According to DFT (LDA), pyrargyrite Ag3SbS3 in R3c (-1.2% biaxial strain in the (0001) plane) has a relative change in the (0001) interplanar spacing of 2.099 %.

At the AM05+U level, Cd2Zn3S3Se2 in R3m (-1.5% uniaxial strain along [0001]) shows a calculated Eg of 1.52 eV.

At the DFT-PBEsol level, MgZnO2 in P3m1 (-1.5% biaxial strain in the (0001) plane) shows an E_strain of 3.652 meV/atom and a mean in-plane stress (negative in compression) of -3.182 GPa.

At the DFT-PBEsol level, Al2PCl in P3m1 shows an electron effective mass of 0.36 m_0.

According to optB86b-vdW, an ultrathin sheet of tin monoselenide (SnSe) (remark: doubtful) has an electron effective mass of 0.11 m_0.

According to DFT-PBE, InGaO3 in R-3 (-2% biaxial strain in the (0001) plane) has an E_strain of 10.60 meV/atom and a mean in-plane stress (negative in compression) of -7.468 GPa.

According to DFT-PBEsol, lanthanum diantimonide (LaSb2) in Cmce has a formation energy per atom of -0.90 eV per atom. In the lab, it shows a formation enthalpy of -276 kJ/mol (300 K, direct-reaction isoperibol calorimetry).

At the DFT-PBEsol level, 3C-elemental silver (at 12 GPa) shows a calculated Eg of 0.00 eV. Measurements on Ag (Fm-3m) at ambient pressure find a band gap of 0 eV (a metal, no gap).

At the PBE+D3 level, antimony triselenide (Sb2Se3) in Pnma (-1.5% uniaxial strain along [010]) shows a calculated Eg of 0.77 eV. When unstrained Sb2Se3 (orthorhombic, Pnma) is measured, the band gap is 1.2 eV (0 K, approximate).

At the DFT (LDA) level, K3BaSe2Br in P4/mmm (remark: doubtful) shows a harmonic mean of the directional hole effective masses of 0.496 m_0.

According to DFT-PBE, V2NbW2C5 in R-3m (at 10 GPa) has an average DOS within approximately ±0.2 eV of the Fermi level of 0.428 states/eV per atom.

According to DFT-PBEsol, GaB3PSb2As in Pm has a formation energy per atom of 0.22 eV per atom.